Computed values

Formula & Symmetry & Case & observed & Method & Remark & Result \\
\hline
NaAlTe$_2$ & I4/mcm & +1.5% [100] uniaxial strain & - & GGA-PBE & - & E(ε) − E(0) -0.054 meV per atom; uniaxial stress (tension positive) -0.038 GPa \\
La$_2$PbSnS$_6$ & P2$_1$/c & -2.4% [100] uniaxial strain & - & PET-OMat-S (machine-learned potential) & - & E(ε) − E(0) 2.151 meV per atom; uniaxial stress (tension positive) -1.125 GPa \\
SnSi$_5$Ge$_6$ & P$\bar{4}$m2 & - & - & GGA-PBEsol & - & cell volume per atom 22 Å³ per atom \\
Sb3GaSe4Te2 & - & sheet, +0.5% biaxial strain in its plane & - & GGA-PBE & doubtful: the k-points may have missed a band edge, or a crossing of bands & ionisation energy 5.1 eV \\
W2Se3S & - & sheet, +1% biaxial strain in its plane & - & GGA-PBE & doubtful & CBM depth below vacuum 3.9 eV \\
CoSi2 & P6/mmm & - & CoSi2 (fluorite, Fm-3m): density 4.94 g/cm³ (pycnometry) & GGA-PBEsol & - & D$_{calc}$ 5.212 g/cm^3; mean nearest-neighbour (NN) spacing 2.417 Å; a-axis length 4.127 Å; c-axis lattice parameter 2.486 Å; d$_{min}$(Co–any atom) 2.486 Å \\
ordered Ba$_{0.5}$Sr$_{0.5}$MnO$_3$ & P$\bar{6}$m2 & - & - & rSCAN & - & largest local magnetic moment (spin contribution) 2.791 Bohr magnetons \\
ordered Mg$_{0.2}$Zn$_{0.8}$O & R3m & biaxial ε$_∥$ = -0.5%, (0001) plane & - & SevenNet-0 (machine-learned potential) & - & cell volume per atom 12 Å³ per atom \\
Sc2YN3 & P-3m1 & -1% biaxial strain in the (0001) plane & - & GGA-PBEsol & - & cell volume per atom 12 Å³ per atom \\
gray elemental selenium & - & - & smallest direct gap 1.95 eV (at an unstated temperature) & rev-vdW-DF2 & - & theoretical smallest valence-to-conduction band gap at the same k-point 0.715 eV \\
ordered Si$_{0.5}$Sn$_{0.5}$ & P6$_3$mc & +2% strain along the [1$\bar{1}$00] axis, no transverse cell relaxation & - & GGA-PBE & - & E(ε) − E(0) 3.694 meV per atom; uniaxial stress (tension positive) 2.009 GPa \\
ordered P$_2$Se$_{0.5}$S$_{2.5}$ & Cm & - & - & TPSS & doubtful: so small a gap may close between the k-points & theoretical band-gap energy 0.1 eV \\